According to HSE06+D3(BJ), HgSbP (Cm, monoclinic) (+1.6% uniaxial strain along [010]) has a calculated band gap of 0.0 eV.
According to HSE06+D3(BJ), AlSe2 (C2/m, monoclinic) has a calculated band gap of 1.4 eV.
According to WC, InPdNb4 (P2/m, monoclinic) has a calculated band gap of 0.0 eV.
At the HSE06 level, PtCdF6 (R-3, rhombohedral) shows a calculated band gap of 4.4 eV.
According to HSE06, Bi2O2Se (I4/mmm) (at 10 GPa) has a calculated band gap of 1.3 eV.
According to vdW-DF3-opt1, ZrS (P4/nmm, tetragonal) has a calculated band gap of 0.0 eV. In experiments on ZrS (NaCl type, Fm-3m), the band gap is 0 eV (a metal, no gap).
According to LDA, GaZnCo6Ge4 (P6/mmm, hexagonal) has a calculated band gap of 0.0 eV.
At the TASK level, KCdClBr2 (P21/m) (on the lattice of RbCdClBr2) shows a calculated band gap of 4.8 eV.
At the HSEsol level, La3As2P (P-3m1, trigonal) shows a calculated band gap of 0.0 eV.
According to MS2, PbGeP2 (I-42d, tetragonal) (remark: doubtful: the gap is so narrow that the bands may be crossed or inverted) has a calculated band gap of 0.0 eV.
At the HSE06 level, Co2SbAsS2 (P2_1, monoclinic) shows a calculated band gap of 1.5 eV.
At the OFR2 level, ordered Ge0.25Si0.75 (P-4m2, tetragonal) (+1.5% shear strain between [100] and [001]) shows a calculated band gap of 0.4 eV.
At the GGA-PBEsol level, monoclinic WNiO4 (+1.5% biaxial strain in the (100) plane) (remark: not the ground state) shows a calculated band gap of 0.4 eV. Experimentally, unstrained WNiO4 (monoclinic wolframite, P2/c) has a band gap of 3.0 eV (powder, 300 K, optical absorption).
According to HSE06, PbZrCaO5 (P-1, triclinic) has a calculated band gap of 3.0 eV.
At the evGW@r2SCAN level, B3N2P (C222, orthorhombic) shows a calculated band gap of 2.8 eV.
At the HSE06 level, Ba2MgSeO6 (Fm-3m) shows a calculated band gap of 2.8 eV.
At the HSE06 level, orthorhombic ScGdO3 (-3% uniaxial strain along [001]) shows a calculated band gap of 6.2 eV.
According to HSE06, CrCo2Al (Fm-3m) has a calculated band gap of 0.0 eV. In experiments on it, the band gap is 0 eV (L2_1, metallic, no gap).
At the TM level, ordered SrBr0.75Cl1.25 (Pm, monoclinic) shows a calculated band gap of 5.0 eV.
At the TASK level, Al2InBN4 (P-42m, tetragonal) (+3% biaxial strain in the (001) plane, other dimensions held) shows a calculated band gap of 2.6 eV.
According to SOGGA, AgHg3 (Cmmm, orthorhombic) has a calculated band gap of 0.0 eV.
According to DD-r2SCANH, BaSe (P6_3/mmc, hexagonal) has a calculated band gap of 3.0 eV. In the lab, BaSe (Fm-3m) shows a band gap of 3.7 eV.
According to mBJ, Ba2MgCdZn2Se6 (C2/m) has a calculated band gap of 2.9 eV.
According to HSE06, InAg3 (I4/mmm, tetragonal) has a calculated band gap of 0.0 eV.